Simulation summary

According to DFT-HSE06, tetragonal Cs2 Na1 O4 Sb1 (space group I-4, No. 82) (under 1 GPa) has a computed E_gap of 4.6 eV.
At the DFT-r2SCAN level, BeCu2ZrS4 (space group P1) shows a directional harmonic mean hole mass ⟨1/mh*⟩⁻¹ of 0.539 m₀ and an energy relative to the I-42m ordering of -23.33 meV atom⁻¹.
At the DFT-PBEsol level, orthorhombic Al1 Cu1 Pt1 (space group Imma, No. 74) shows a cell volume per atom of 13 Å3/atom.
According to DFT-r2SCAN, orthorhombic Cu2 Pd1 Si1 (space group Amm2, No. 38) has an electronic DOS in a window of about ±0.2 eV centered on the Fermi energy of 0.299 states/eV per atom and an energy relative to the I4/mmm phase of 7.01 meV atom⁻¹.
At the r2SCAN+rVV10 level, trigonal Br1 Ir1 Te1 (space group P3m1, No. 156) shows a theoretical density of 8.595 g/cc, an avg. NN distance rNN of 2.613 Å, an a-axis length of 3.798 Å, a c of 6.182 Å and a mean Ir-site bond distance (CN = 6) of 2.630 Å.
According to DFT-PBEsol, HfCrIr6 (space group P4/mmm) has a cell volume per atom of 14 Å3/atom.
According to N12-SX, ZrAgZn2 (space group Fm-3m) has a computed E_gap of 0.0 eV.
At the DFT (LDA) level, monoclinic Br2 I6 Nb1 Ta1 (space group C2, No. 5) (+1.5% uniaxial strain parallel to [010]) shows an electron band mass of 1.64 m₀.
According to PBEsol+D3(BJ), monoclinic Bi2 F1 In1 O4 (space group C2/m, No. 12) ((001) biaxial strain, ε = -0.8%) has a ΔE vs. the undeformed cell of 1.131 meV atom⁻¹ and an average in-plane stress (σxx + σyy)/2 (tensile > 0) of -1.681 GPa.
At the DFT (LDA) level, Al2PN (space group Amm2) (remark: doubtful: it relaxed to a cell whose proportions differ from the given one's by over 8%; without LO-TO splitting) shows a highest optical phonon frequency at Γ of 691 1/cm.
According to CAM-B3LYP, Ag2ZnCl4 (space group Ama2) (remark: doubtful: it includes the strain energy of another functional's geometry) has an energy relative to the I-4 ordering of 40.31 meV atom⁻¹.
According to DFT-r2SCAN, monoclinic Hf1 O5 W1 (space group C2/m, No. 12) (Cm site ordering, fraction of unlike pairs = 86%) has an energy relative to the Pm ordering of -84.79 meV atom⁻¹.
At the MS2 level, W5Mo7 (space group P2/m) (remark: doubtful) shows an electronic DOS in a window of about ±0.4 eV centered on the Fermi energy of 0.526 states/eV per atom.
According to DFT-PBEsol, monoclinic Al7 Cu6 Ni1 (space group P2/m, No. 10) has a cell volume per atom of 13 Å3/atom.
At the DFT-HSE06 level, rhombohedral Cd3 Hg2 Se5 (space group R3m, No. 160) (constrained to the Hg2Zn3Se5 lattice) shows a computed E_gap of 0.8 eV.
At the PBEsol+DMFT level, D023 MnPd3 (space group I4/mmm, No. 139) (remark: not the ground state) shows a largest lasting magnetic moment of any d shell in the paramagnetic regime of 4.062 μB and a maximum short-time (τ = 0) d-shell moment of 4.146 μB.
At the HSE12s level, tetragonal Al2 Mn1 Si1 (space group I4/mmm, No. 139) (remark: doubtful) shows a cell volume per atom of 16 Å3/atom.
At the QSGW level, hexagonal Na2 S1 Se1 (space group P63mc, No. 186) ((10-10) biaxial strain, ε = +1.6%) shows a computed min. direct gap of 3.346 eV.
At the MEAM (force field) level, rhombohedral Ti (space group R-3m, No. 166) (-0.8% uniaxial strain parallel to [1-100]) shows a cell volume per atom of 18 Å3/atom. As measured, unstrained Ti (P63/mmc) has a volume of 17.66 Å³/atom (diffraction).
At the DFT-r2SCAN level, rhombohedral Co3 Cu1 Mo3 (space group R3m, No. 160) shows a computed E_gap of 0.0 eV.
At the DFT-r2SCAN level, Na2Li2TaO4 (space group C2/m) shows an electronic DOS in a window of about ±0.2 eV centered on the Fermi energy of 0.215 states/eV per atom.
According to SevenNet-l3i5 (machine-learned potential), tetragonal Au1 Pd1 Ti1 (space group I4mm, No. 107) (-3% uniaxial strain parallel to [110]) has a cell volume per atom of 16 Å3/atom.
At the DFT-PBEsol level, monoclinic Am1 Cl2 (space group P21/c, No. 14) shows a VRH shear modulus G of 11.47 GPa, an isotropic Young's modulus in the Voigt–Reuss–Hill (VRH) scheme of 29.42 GPa, a maximum site-projected spin moment of 6.421 μB, a Poisson's ratio (Hill) of 0.283, a polycrystalline longitudinal sound velocity of 2.397 km s⁻¹ and a vt (polycrystal) of 1.319 km s⁻¹.
At the MACE-MPA-0 (machine-learned potential) level, rhombohedral Ge1 Hf1 Mg2 O6 (space group R3, No. 146) (R3 site ordering, fraction of unlike pairs = 23%) shows a formation energy from the elements of -2.7 eV per atom.